Calculated properties

When Sc3YN2 in P63/mmc is calculated with PBEsol, the V/N is 16.4 Å^3/atom. When NaSrHfNbO6 in F-43m is calculated with r²SCAN, the V/N is 13.1 Å^3/atom. When CsCl-type LaMg is calculated with rVV10, the V/N is 31.0 Å^3/atom. Experimentally, it has a volume of 31.17 Å³/atom (diffraction). When Fe8Si in I4/mmm (no spin) is calculated with r²SCAN, the V/N is 10.1 Å^3/atom. We ran AM05 on body-centered cubic V ((111)-plane biaxial strain: -1%) and found that its V/N is 12.9 Å^3/atom. In the lab, unstrained V (Im-3m) shows a volume of 13.83 Å³/atom (diffraction). We ran LDA on L10 IrV in No. 123 and found that its V/N is 13.2 Å^3/atom. Experimentally, it has a volume of 14.00 Å³/atom (diffraction). We ran PET-OMat-S (machine-learned potential) on Ni₃PdPtCo₅ in No. 38 and found that its V/N is 11.9 Å^3/atom. We ran PET-MAD-S 1.6+D3(BJ) (machine-learned potential) on C₂₆H₁₀F₄S₄ in No. 14 (pressurized to 0.5 GPa) and found that its V/N is 10.9 Å^3/atom. As measured, C26H10F4S4 (P21/c) at ambient pressure has a volume of 11.46 Å³/atom (113 K, diffraction). We ran SevenNet-l3i5+D3(BJ) (machine-learned potential) on Cu₈SiGe₃S₁₂ in No. 1 and found that its V/N is 18.0 Å^3/atom. When CdZn5Se4Te2 in P31m (+0.8% biaxial strain in the (0001) plane) is calculated with r²SCAN, the V/N is 25.9 Å^3/atom. When tetragonal La2CoO4 in I4/mmm is calculated with PBEsol (remark: doubtful), the V/N is 12.8 Å^3/atom. Measurements on La2CoO4 (Cmce) find a volume of 13.50 Å³/atom (diffraction). When Pb2Mg2SSe3 in P4mm (at 1.5 GPa) is calculated with PBEsol, the V/N is 23.5 Å^3/atom. When Zr₂Te in No. 63 ((010)-plane biaxial strain: +1.5%) is calculated with PBEsol, the V/N is 21.9 Å^3/atom. We ran PBEsol on MgCaSb₂ in No. 139 and found that its V/N is 26.7 Å^3/atom. When Fe6AlGe in P-6m2 (no spin) is calculated with optPBE-vdW, the V/N is 11.2 Å^3/atom. When PdCrP in No. 189 (magnetic configuration: parallel) is calculated with PBEsol, the V/N is 13.6 Å^3/atom. When Na4Y2ScInTe8 in C2/m is calculated with PBEsol, the V/N is 29.8 Å^3/atom. We ran r²SCAN on NiCuRb₂Cl₆ in No. 164 ((0001)-plane biaxial strain: +2%) and found that its V/N is 25.6 Å^3/atom. When GaKSiS₄ in No. 82 is calculated with PBEsol, the V/N is 24.6 Å^3/atom. When W₂ZnLa₂Ba₂O₁₂ in No. 148 is calculated with PBEsol, the V/N is 13.3 Å^3/atom. We ran PBEsol on Zn₃HgCdO₅ in No. 160 and found that its V/N is 13.6 Å^3/atom. We ran PET-OMat-S (machine-learned potential) on Rh₇Cu₅ in No. 156 and found that its V/N is 13.4 Å^3/atom. When TiSn3SSe7 in Pm (-0.8% biaxial strain in the (001) plane) is calculated with r2SCAN+D3(BJ), the V/N is 24.8 Å^3/atom. We ran HSE06 on HfAgScS₄ in No. 74 (under uniaxial strain of -1% in the [010] direction) and found that its V/N is 21.9 Å^3/atom.